compound; space group; case; measured; functional; V/N [A^3/atom]
InGa2As2Sb; Imm2; +1% biaxial strain in the (001) plane; -; PET-OMat-S (machine-learned potential); 28.0
Hf5VCN5; P3m1; at 8 GPa; -; DFT (r2SCAN); 11.0
W4S5Te3; Pm, monoclinic; -; -; vdW-DF-cx; 20.6
bcc tungsten; -; -; volume = 15.85 Å³/atom (298 K, diffraction); DFT (LDA); 15.3
Si5Ge4Sn; R3m, rhombohedral; at 2 GPa; -; MACE-MPA-0 (machine-learned potential); 22.3
fluorite-type Al2Cu; Fm-3m, cubic; -3% biaxial strain in the (001) plane; unstrained Al2Cu (I4/mcm): volume = 14.96 Å³/atom (diffraction); EAM (force field); 14.7
Ba2ScTaO6; Fm-3m, cubic; -; -; MACE-MPA-0 (machine-learned potential); 14.4
cubic germanium telluride; Fm-3m, cubic; -; volume = 26.81 Å³/atom (diffraction); DFT (PBE); 27.0